| compound | symmetry | case | measured | functional | remark | result |
|---|---|---|---|---|---|---|
| SrHI | P4/nmm | bromine on the iodine site (Br_I), 25% Br substitution | - | optB88-vdW | - | computed maximum bandgap in the neighbourhood of the Fermi energy 3.325 eV; computed occupied-unoccupied gap 3.325 eV |
| 1T-CrTe2 | P-3m1 | freestanding sheet, number of layers: 2 | - | r2SCAN+rVV10 | - | E_vac − E_F 5.44 eV |
| (10-10)-oriented W6Ag surface | R-3 | 10.3 Å thick film | - | PET-OMAD-S (machine-learned potential) | - | surface energy γ 2.80 J m⁻² |
| (101)-oriented CsRu2As2 surface | I4/mmm | 3.9 Å thick film | - | r2SCAN+D3(BJ)-ATM | doubtful | density of electronic states g(E) within roughly 0.2 eV on either side of the Fermi level 0.853 states/eV per atom |
| HfZr2CoNi2Al3 | Amm2 | - | - | DFT (PBEsol) | - | average volume per atom 15.4 Å³ per atom |
| SrAg3Ga | I4mm | - | - | r2SCAN+SOC | - | density of electronic states g(E) within roughly 0.4 eV on either side of the Fermi level 0.421 states/eV per atom |
| MnFe2Co | P-6m2 | (11-20) surface, 4.9 Å film | - | HSE06 hybrid DFT | - | net magnetic moment μ 2.98 μB/atom |
| Sc4SbP2S | Cmmm | - | - | LAK | doubtful: it includes the strain energy of another functional's geometry | formation enthalpy -1.49 eV/atom |
| Cs2NaAsBr6 | Fm-3m | neutral bromine monovacancy (V_Br), 30-site supercell | - | PBEsol+D3(BJ) | - | computed maximum bandgap in the neighbourhood of the Fermi energy 1.287 eV; computed occupied-unoccupied gap 0.503 eV |
| RhNiPt3 | Cm | - | - | r2SCAN meta-GGA | - | average volume per atom 14.3 Å³ per atom |
| (100)-oriented LiCdPSe4 surface | I-4 | 15.4 Å thick film | - | DFT-LDA | - | CBM depth below vacuum 3.97 eV |
| (010)-oriented La2PdIn2 surface | C2/m | 4.0 Å thick film | - | rev-vdW-DF2 | - | density of electronic states g(E) within roughly 0.2 eV on either side of the Fermi level 1.139 states/eV per atom |
| (010)-oriented Ag2MnCr2S6 surface | C2/m | 10.2 Å thick film | - | PBEsol+DMFT | - | computed E_g 0.62 eV |
| Ba2AuP | R3m | - | - | HSE06 hybrid DFT | - | formation enthalpy -0.95 eV/atom |
| rhombohedral KNbO3 | R3m | zinc on the niobium site (Zn_Nb), 1-in-7 replacement | - | DFT (PBEsol) | - | cell spin magnetic moment 1 Bohr magnetons; largest atomic spin magnetic moment 0.060 Bohr magnetons |
| (10-10)-oriented Rb2NaP surface | P63/mmc | 9.1 Å thick film | - | DFT (PBEsol) | - | CBM depth below vacuum 2.21 eV |
| KSrBrI2 | Cmcm | neutral strontium on the iodine site (Sr_I), 30-site supercell | - | vdW-DF2 | - | cell spin magnetic moment 0.971 Bohr magnetons; largest atomic spin magnetic moment 0.098 Bohr magnetons |
| SrFe2OS2 | Pmmn | gallium on the iron site (Ga_Fe), 25% Ga substitution | - | MGGAC | not the ground state | density of electronic states g(E) within roughly 0.4 eV on either side of the Fermi level 0.285 states/eV per atom; near-E_F spin polarization -99.97 %; cell spin magnetic moment 11 Bohr magnetons; largest atomic spin magnetic moment 3.533 Bohr magnetons |
| Ba2LaNbO6 | R-3 | neutral barium monovacancy (V_Ba), 30-site supercell | - | r2SCAN meta-GGA | - | computed maximum bandgap in the neighbourhood of the Fermi energy 3.395 eV; computed occupied-unoccupied gap 3.395 eV |
| V3Co | Pm-3n | platinum on the cobalt site (Pt_Co), 1-in-8 replacement | - | HSE06 hybrid DFT | - | density of electronic states g(E) within roughly 0.4 eV on either side of the Fermi level 0.625 states/eV per atom |
| (100)-oriented HfCuGe2 surface | P4/nmm | 5.6 Å thick film | - | DFT (PBEsol) | - | surface energy γ 1.93 J m⁻² |
| c-Zr3N4 | - | - | volume = 10.94 Å³/atom (diffraction) | PET-MAD-S 1.6 (machine-learned potential) | - | average volume per atom 11.2 Å³ per atom |
| MgY2Rh | P4/mmm | - | - | r2SCAN meta-GGA | - | density of electronic states g(E) within roughly 0.4 eV on either side of the Fermi level 0.701 states/eV per atom |
| Nb2CrMo3 | R-3m | - | - | HSE12s | - | average volume per atom 16.0 Å³ per atom |
| CsAlTe2 | I4/mcm | - | - | r2SCAN meta-GGA | - | m_h* (harmonic average over directions) 0.615 m₀ |
| (101)-oriented V5Ir4Pt surface | P4/mmm | 10.7 Å thick film | - | r2SCAN meta-GGA | - | ⟨d_NN⟩ 2.498 Å; distance between the top and bottom atomic planes of the slab 10.01 Å; minimum interatomic distance 2.336 Å |
| (10-10)-oriented YScPt surface | P-62m | 6.1 Å thick film | - | DFT (PBEsol) | - | surface energy γ 1.39 J m⁻² |
| LaBiO2Br2 | P4mm | - | - | GW (G₀W₀@r2SCAN) | - | absorption edge at α = 10 μm⁻¹ 4.832 eV; spectral reflectance at 589 nm 15.47 %; refractive index at a wavelength of 589 nm 2.296; extinction coefficient κ (λ = 589 nm) 0.000; refractive index at a wavelength of 193 nm 2.997; extinction coefficient κ (λ = 193 nm) 1.430 |
| PtPd2Au | R-3m | - | - | HSE06 hybrid DFT | - | computed E_g 0.00 eV |
| YS2 | P-1 | - | - | r2SCAN meta-GGA | - | bulk modulus 76 GPa |
| Cu3Sn | Pm-3m | (111) surface, 8.8 Å film | - | HSE06 hybrid DFT | - | density of electronic states g(E) within roughly 0.2 eV on either side of the Fermi level 0.310 states/eV per atom |
| Sr2CaPbSe4 | P2/m | aluminum on the lead site (Al_Pb), 1-in-4 replacement | - | r2SCAN meta-GGA | - | ΔE_sub 1.37 eV |